Simulation summary

With PET-MAD-S 1.6+D3(BJ) (machine-learned potential), we obtain for PbHgS2 in R3m, rhombohedral a mean atomic volume of 23.7 Å^3/atom.
Calculations on CuCrOS in Pm, monoclinic with PET-OMat-S (machine-learned potential) yield a mean atomic volume of 13.8 Å^3/atom.
Calculations on CsH2SbO4 in P21, monoclinic with MACE-MPA-0 (machine-learned potential) yield a mean atomic volume of 18.7 Å^3/atom.
With DFT (r2SCAN), we obtain for NbSSe in P-3m1, trigonal (ordered, space group P-3m1, 15% unlike pairs) (remark: doubtful: it includes the strain energy of another functional's geometry) an enthalpy of formation of -1.06 eV/atom.
With DFT (PBE), we obtain for OsBC in P-6m2, hexagonal a N(E) within ~0.2 eV of EF of 0.649 states/eV per atom and an average vF of 5.393 10⁵ m/s.
With PET-OMAD-S (machine-learned potential), we obtain for NaC8 in Fddd a lowest optical phonon frequency at Γ (imaginary shown as negative) of 58.63 1/cm.
Calculations on luzonite-type AlGa3As4 with HSEsol yield a calculated minimum vertical band gap of 1.291 eV. As measured, Ga0.75Al0.25As (alloy, F-43m) has a band gap of 1.81 eV (film, 300 K, direct, reflectivity).
Calculations on Li2TaNbO6 in C2, monoclinic (uniaxial strain ∥ [010]: +3.6%) with DFT (PBEsol) yield a lattice parameter a of 4.979 Å, a unit-cell parameter b of 9.940 Å, a lattice constant c of 5.042 Å, a crystal density of 5.195 g/cc, an average nearest-neighbor distance of 1.970 Å and a minimum distance from Li to its nearest neighbors of 2.035 Å.
Calculations on Ti3WSi4 in Pm with PET-OMAD-S (machine-learned potential) (remark: without LO-TO splitting) yield a highest Γ-point phonon frequency of 461 1/cm.
With DFT (PBE), we obtain for CoNi3Si8 in Cmmm a largest Si–ligand distance in the first coordination shell of 2.718 Å.
Calculations on Sr2Mn6O13 in C2/m, monoclinic with DFT (r2SCAN) yield a total magnetic moment per atom of 0.95 μB/atom.
With GW (G₀W₀@PBEsol), we obtain for GaAlO3 in R32, rhombohedral a calculated minimum vertical band gap of 6.496 eV. Measurements on GaAlO3 (alloy, R-3c) find a band gap of 6.45 eV (film, XPS energy-loss onset).
With DFT (r2SCAN), we obtain for sulvanite-type Cu3TaS4 in P-43m an average ε∞ of 5.998, a n_avg (long-wavelength limit, mean over directions) of 2.449 and an extraordinary minus ordinary refractive index of 0.000. Measurements on Cu3TaS4 (P-43m) find a refractive index of 2.19 (film, at 852 nm, optical interference fringes).
Calculations on chalcopyrite beryllium silicon nitride with DFT (r2SCAN) yield a mean atomic volume of 8.3 Å^3/atom. Measurements on BeSiN2 (Pna21) find a volume of 8.36 Å³/atom (diffraction).
With PET-OMat-S (machine-learned potential), we obtain for GdFeO3-type lanthanum titanium trioxide ((001) in-plane biaxial strain of -1.5%) an energy difference ΔE with respect to the unstrained lattice of 4.047 meV atom⁻¹ and an average of the two in-plane principal stresses (tension taken as positive) of -3.502 GPa.
With MACE-MPA-0 (machine-learned potential), we obtain for KLaBiTaO6 in P4mm a lowest optical phonon frequency at Γ (imaginary shown as negative) of -64.22 1/cm.
With PET-MAD-S 1.6 (machine-learned potential), we obtain for HfZrN2 in P-3m1, trigonal (ordered, space group P-3m1, 25% unlike pairs) an E − E(P3m1 ordering) of 2.666 meV atom⁻¹.
Calculations on Ta2WCN2 in P-6m2, hexagonal with DFT (r2SCAN) yield a mean atomic volume of 10.8 Å^3/atom.
Calculations on HgZnSe2 in P3m1 with DFT (LDA) yield a lowest optical phonon frequency at Γ (imaginary shown as negative) of 30.27 1/cm.
Calculations on Na2HCl in R-3m, rhombohedral ((0001) in-plane biaxial strain of -2.4%) with DFT (PBEsol) yield an energy difference ΔE with respect to the unstrained lattice of 3.605 meV atom⁻¹ and an average of the two in-plane principal stresses (tension taken as positive) of -1.304 GPa.
With MACE-MPA-0 (machine-learned potential), we obtain for La4O3S3 in P2/m, monoclinic an enthalpy of formation of -2.72 eV/atom.
With DFT (PBE), we obtain for SnSi4C5 in R3m (at 3 GPa) a lowest optical phonon frequency at Γ (imaginary shown as negative) of 99.44 1/cm.
Calculations on HfTa in Cmmm, orthorhombic (fixed TiTa cell) with DFT (PBEsol) yield a Fermi-level density of states of 1.496 states/eV per atom, an average vF of 4.825 10⁵ m/s, an arithmetic mean of the Voigt and Reuss shear moduli of 55.38 GPa, a Young's modulus (Voigt–Reuss–Hill average) of 153.6 GPa, a ν (Hill average) of 0.387 and a longitudinal acoustic velocity (polycrystalline average) of 4.141 km/s.
Calculations on InB7N8 in Cmm2, orthorhombic (at 2 GPa) with DFT (LDA) yield a conduction-band effective mass of 0.80 m0.
Calculations on a sheet of ZrPtS4 (-2% uniaxial strain in its plane, at right angles to a shortest lattice vector) with HSE06@PBE yield an IP of 6.23 eV.
With DFT (r2SCAN), we obtain for MgCd2S3 in P63mc, hexagonal (at 1.5 GPa) a mean atomic volume of 23.9 Å^3/atom.
Calculations on Zr2FeBiTe2 in P-4m2, tetragonal ((001) in-plane biaxial strain of +1.5%) with DFT (PBEsol) yield a total magnetic moment per atom of 0.35 μB/atom.
With PET-OMat-S (machine-learned potential), we obtain for SnSi7 in Pm, monoclinic a lowest optical phonon frequency at Γ (imaginary shown as negative) of 60.05 1/cm.
Calculations on CoNiSi2 in P4/mmm, tetragonal with DFT (PBEsol) (remark: without LO-TO splitting) yield a highest Γ-point phonon frequency of 394 1/cm.
With DFT (r2SCAN), we obtain for InGaAl2N4 in I-4 (at 7.5 GPa) an average ε∞ of 5.068.
Calculations on K2S in P63/mmc with hybrid DFT (HSE06) yield a calculated VBM–CBM gap of 3.29 eV.
With WC, we obtain for a sheet of PbHgSe2 (isotropic in-plane strain of +0.75%) (remark: doubtful: the gap is so narrow that the bands may be inverted) a conduction-band effective mass of 0.04 m0.